DFT results

## URh2Si2 [P4/nmm]
DFT (LDA) results
reflectance at 589 nm: 57.89 %
index of refraction n for 589 nm light: 2.908
optical extinction coefficient at a wavelength of 589 nm: 3.514
index of refraction n for 193 nm light: 2.033
optical extinction coefficient at a wavelength of 193 nm: 1.878

## C4F6 [R-3m]
PBEsol+D3(BJ) results
computed energy band gap: 6.04 eV

## Ga2In4AsSb5 [Pmm2]
MACE-MPA-0 (machine-learned potential) results
Debye temperature derived from elastic moduli: 199.9 K

## Mg2In2Se3Te2 [P-3m1], lattice parameters set to Mg2In2S3Te2 values
r2SCAN+D3(BJ) results
hole effective mass (harmonic mean over directions): 0.300 m_e

## Ag2BiPO6 [C2/m], lattice parameters set to Ag2VPO6 values
hybrid DFT (HSE06) results
computed energy band gap: 1.73 eV

## Zr6MoWN12 [Cm], [010] axis strained uniaxially by +1%
DFT (r2SCAN) results
strain-induced change in total energy: 1.201 meV atom⁻¹
uniaxial stress (+ tensile, − compressive): 3.312 GPa

## Hf4GaO8 [F-43m], -1.5% biaxial strain parallel to (001)
DFT (r2SCAN) results
computed energy band gap: 0.00 eV

## Sr2AuP [R3m], lattice parameters set to Ba2AuP values
N12 results
C33: 27.33 GPa
C44: 3.65 GPa
isotropic Poisson ratio (VRH): 0.257

## Hf2Ir2Zn [P4/mbm]
DFT (r2SCAN) results
atomic volume: 17.9 Å³ per atom

## Co2Pt2PdMn2Ni [C2/m]
PET-OMat-S (machine-learned potential) results
bulk elastic modulus: 128 GPa

## Mg2CdZn4O7 [R3m]
MACE-MPA-0 (machine-learned potential) results
remark: without LO-TO splitting
highest phonon wavenumber at q = 0 (without LO–TO splitting): 560 cm^-1

## Nb2AlC MAX phase [P63/mmc]
DFT-PBEsol results
theoretical density: 6.527 g/cc
avg. NN distance r_NN: 2.340 Å
lattice parameter a: 3.089 Å
lattice constant c: 13.84 Å
mean bond length between the Al site and its 12 nearest neighbours: 2.971 Å
measured: density 6.5 g/cm³ (theoretical density from lattice parameters), a = 3.106 Å (powder, X-ray diffraction)

## NaHg2LaP2 [P-3m1]
BLYP results
remark: doubtful: it includes the strain energy of another functional's geometry
heat of formation: -0.44 eV/atom

## YBiO4 [I41/amd]
DFT-PBEsol results
average electron effective mass: 0.22 m_e

## Mg2CuInS4 [I-42m]
MACE-MPA-0 (machine-learned potential) results
atomic volume: 22.6 Å³ per atom

## NiCuIn [Imma], P = 4.5 GPa
HSE03 results
computed energy band gap: 0.00 eV

## AgTeS2 [Pmn21], P = 3 GPa
r2SCAN+D3(BJ)-ATM results
DOS within ~0.2 eV of E_F: 0.220 states/eV per atom

## Co5Ge3 [Cmmm]
DFT-PBEsol results
DOS within ~0.2 eV of E_F: 0.643 states/eV per atom
near-E_F spin polarization: -2.84 %
maximum spin magnetic moment on a single atom: 0.416 Bohr magnetons

## Li6TeO6 [R-3]
hybrid DFT (HSE06) results
computed E_g^dir: 5.122 eV

## CaFeSb2 [P4/nmm], P = 2 GPa
DFT (r2SCAN) results
magnetic moment: 0.00 μ_B/atom

## C8H8BrNSe2 [P21]
rVV10 results
atomic volume: 12.7 Å³ per atom

## delafossite GaAgO2 [R-3m]
DFT-PBEsol results
Hill-averaged shear modulus G_H: 49.61 GPa
VRH-averaged elastic modulus E: 134.6 GPa
C11: 244.2 GPa
C12: 89.98 GPa
C13: 83.98 GPa

## BaMoF6 [R-3]
PBEsol+SOC results
remark: doubtful: the average over energy may be far from the value at the Fermi level itself, and can even change the other way
DOS within ~0.2 eV of E_F: 0.942 states/eV per atom

## TlAlPo2 [I4/mcm]
DFT (LDA) results
remark: doubtful: the gap is so narrow that the bands may be inverted
hole effective mass (harmonic mean over directions): 0.459 m_e

## YMnCuAs2 [I-4m2]
DFT-PBEsol results
remark: not the ground state
atomic volume: 16.9 Å³ per atom

## TiSn2VSe3S5 [Pm]
DFT (LDA) results
magnetic moment: 0.08 μ_B/atom

## C4H12Al2B12Cl12 [P21/c], P = 3 GPa
DD-r2SCANH results
computed energy band gap: 5.68 eV

## ZnGeH6 [R-3]
r2SCAN+D3(BJ) results
DOS within ~0.2 eV of E_F: 0.108 states/eV per atom

## D024 TiPt3 [P63/mmc], +0.5% biaxial strain parallel to (10-10)
DFT (r2SCAN) results
lattice parameter a: 5.546 Å
lattice constant c: 9.092 Å
theoretical density: 17.29 g/cc
avg. NN distance r_NN: 2.771 Å
shortest Ti–neighbor distance in the first coordination shell: 2.773 Å
longest Ti bond length in the first coordination shell: 2.792 Å
measured: unstrained TiPt3 (D0_24, Ni3Ti type, P63/mmc): a = 5.52, c = 9.029 Å

## LaLuAl2O6 [P4/mmm], P = 6 GPa
vdW-DF2 results
atomic volume: 10.7 Å³ per atom

## Bi2Al3P3S3 [Pmm2]
hybrid DFT (HSE06) results
computed E_g^dir: 0.653 eV

## C4H8N2Te4 [C2/m]
r2SCAN+D3(BJ) results
DOS within ~0.4 eV of E_F: 0.087 states/eV per atom